DFT results

[r²SCAN] intermetallic SrMgPd2In4 (Amm2): bulk resistivity times mean free path along the axis where the product is largest = 24.5 ×10⁻¹⁶ Ω m²
[r²SCAN] intermetallic Mg8Ir2Pt (Immm): unscreened plasma energy of the conduction electrons = 5.21 eV, minimum principal-axis bare plasma energy ħω_p,min = 4.67 eV, ħω of the lowest plasmon = 13.64 eV, quasi-static Q_LSPR (−ε1/ε2) at 633 nm = 0.62, solar energy absorption of an opaque layer = 33 %, daylight transmittance of a 10 nm film = 29 %
[r2SCAN+rVV10] C11H5N3O4 (P-1): electron DOS mass mde = 5.6 mₑ, Nc at 300 K = 3.3e+20 per cm³, CB1–CB2 separation = 0.12 eV, hole effective mass mh* = 10 mₑ, hole density-of-states effective mass = 11 mₑ, 300 K effective density of valence-band states NV = 9.2e+20 per cm³
[r2SCAN+rVV10] C8H8Cl4N4Zn (Cmcm): heat of formation = -0.40 eV per atom
[r2SCAN+rVV10 shifted to the HSE06 gap] CsAgIn2Cl8 (cesium silver indium chloride) (R-3): refractive index perpendicular to the c axis at 589 nm = 1.81, index of refraction along c at a wavelength of 589 nm = 1.79
[r²SCAN] intermetallic TiTaNb2 (P4/mmm): imaginary dielectric function ε2 (interband only) at 3 eV = 18, imaginary dielectric function ε2 (interband only) at 5 eV = 18
[r2SCAN+U+rVV10] MoOF (P3m1): average spin moment ms per Mo site including the moments it induces = 3 Bohr magnetons
[r²SCAN] intermetallic Nb3V8W (P3m1): mean ε2 over 800–2500 nm (interband only, no Drude term) = 50
[r²SCAN] BaSrBiO4 (I4mm): bare plasma frequency ωpl = 2.86 eV, root-mean-square Fermi velocity = 7.32 ×10⁵ m/s, ρ·λ = 43.9 ×10⁻¹⁶ Ω m², minimum plasma energy ħω_p = 0.14 eV, largest principal plasma frequency = 3.50 eV, resistivity × MFP along the best axis = 29.3 ×10⁻¹⁶ Ω m²
[r²SCAN] intermetallic Sc2Rh3Pt3 (Pmmm): heat of formation = -0.91 eV per atom
[r²SCAN] CaPd3Au2 (P6/mmm): n(Pd 4d) per atom summed over filled states = 9.4, normalized first moment of the occupied Pd 4d projected density of states about EF = -2.31 eV, n(Au 5d) per atom summed over filled states = 9.8, normalized first moment of the occupied Au 5d projected density of states about EF = -4.28 eV
[r²SCAN] ZrAuGa2 (P4/mmm): density of states at the Fermi level with spin-orbit coupling = 0.33 per eV per atom
[r²SCAN] Rb3Ho2ErO6 (C2/m): average volume per atom = 16.7 Å³/atom
[r²SCAN] Gd2IrO6 (gadolinium iridium oxide) (P212121): electron DOS mass mde = 15 mₑ, Nc at 300 K = 1.5e+21 per cm³, energy separation to the next conduction band of the same spin = 0.00 eV, hole effective mass mh* = 20 mₑ, hole density-of-states effective mass = 12 mₑ, 300 K effective density of valence-band states NV = 9.9e+20 per cm³
[r2SCAN+U shifted to the HSE06 gap] CaBi2FeO6 (calcium bismuth iron oxide) (R3): computed absorption threshold measured from the band-gap energy = 0.05 eV, absorption threshold for vertical transitions at α = 10 μm⁻¹ = 1.24 eV, absorption coefficient at 589 nm from direct transitions = 1.2 per μm, ideal solar cell efficiency for a 0.5 μm thick absorber with direct absorption only = 29.7 %
[r²SCAN] Nd2Co2SiC (Immm): heat of formation = -0.44 eV per atom
[r²SCAN] intermetallic Ho5Co2Bi (I4/mcm): bulk modulus B = 57 GPa
[r²SCAN] Sc2Pt2Al3Si (scandium platinum aluminum silicide) (Cm): modulus of rigidity = 73.9 GPa, modulus of elasticity in tension = 187 GPa, negative ratio of transverse to axial strain = 0.27, mass density = 7.30 g/cm^3, bulk modulus under hydrostatic loading = 133 GPa, universal anisotropic index = 0.47
[r²SCAN] Na3PtPu3S8 (R-3m): electron effective mass in the ab plane = 0.57 mₑ, electron effective mass along the c axis = 1.0 mₑ
[r2SCAN+U+rVV10] MnNBr3 (C2/m): hole effective mass along a = 1.8 mₑ, hole effective mass along b = 11 mₑ
[r²SCAN] intermetallic WMo2 (Fmmm): tungsten 5d density of states at the Fermi energy per eV per tungsten atom = 0.36, molybdenum 4d density of states at the Fermi energy per eV per molybdenum atom = 0.45
[r2SCAN+U] Ti2OF5 (P3221): absolute value of eQV_zz/h at the oxygen nucleus = 0.978 MHz, highest O NQR frequency = 0.266 MHz
[r²SCAN] SmPS (Pnma): average Bader charge of Sm = 1.86 e, average Bader charge of P = -0.56 e, average Bader charge of S = -1.30 e
[r²SCAN] SrTb2Fe2O7 (strontium terbium iron oxide) (P42/mnm): average spin moment ms per Fe site including the moments it induces = 4.67 Bohr magnetons
[r2SCAN+rVV10] C6H10ClN3 (C2/c): mean Bader basin volume V_Bader of C = 8.6 Å³, mean Bader basin volume V_Bader of H = 5.3 Å³, mean Bader basin volume V_Bader of N = 15.3 Å³, mean Bader basin volume V_Bader of Cl = 35.6 Å³
[r2SCAN+U] TlMnF4 (thallium manganese fluoride) (C2/c): average electron effective mass = 4.70 mₑ
[r2SCAN+rVV10] ScIBr3 (P-1): absolute value of eQV_zz/h at the iodine nucleus = 2402 MHz, highest I NQR frequency = 720 MHz
[r²SCAN] Gd2ThMg (P4/mmm): density of states at the Fermi level = 0.67 per eV per atom
[r²SCAN] Ce3Sb2N2 (C2/m): me*[010] = 5.4 mₑ, me* at 15° from c = 6.5 mₑ, effective mass of conduction electrons along a direction inclined 15° to the reciprocal lattice vector a* = 27 mₑ
[r2SCAN+U] CeIn3Cl6 (cerium indium chloride) (P21/c): dNN(Ce–Cl) = 2.76 Å, dNN(In–Cl) = 2.99 Å
[r²SCAN] Li4Lu2O5 (Cmmm): n(Lu 5d) per atom summed over filled states = 1.4, VBM-referenced center of mass of the occupied Lu 5d partial DOS = -3.07 eV, n(Lu 4f) per atom summed over filled states = 14, VBM-referenced center of mass of the occupied Lu 4f partial DOS = -1.60 eV, n(O 2p) per atom summed over filled states = 5.1, VBM-referenced center of mass of the occupied O 2p partial DOS = -2.35 eV
[r2SCAN+rVV10] C6H8N4O2 (P21/c): average volume per atom = 7.7 Å³/atom [measured: volume = 8.21 Å³/atom (100 K, diffraction)]